Calculated properties

- Pb2ZrGeO6 (Amm2), -1.2% biaxial strain in the (100) plane: PBEsol (remark: without LO-TO splitting) highest Γ-point phonon frequency 731 1/cm
- Pb2SnTiO6 (P4mm, no. 99), +1.2% strain applied along the [110] axis: PBEsol calculated min. direct gap 2.005 eV
- CrNi3 (R-3m, no. 166), under biaxial strain of -2.4% in the (0001) plane: PBE net spin moment 0.31 Bohr magnetons per atom
- Pd7Se2 (P21/c, no. 14), under biaxial strain of -1.2% in the (010) plane: PBEsol volume 15.2 Å³ per atom [measured: unstrained Pd7Se2 (P21/c): volume = 15.46 Å³/atom (diffraction)]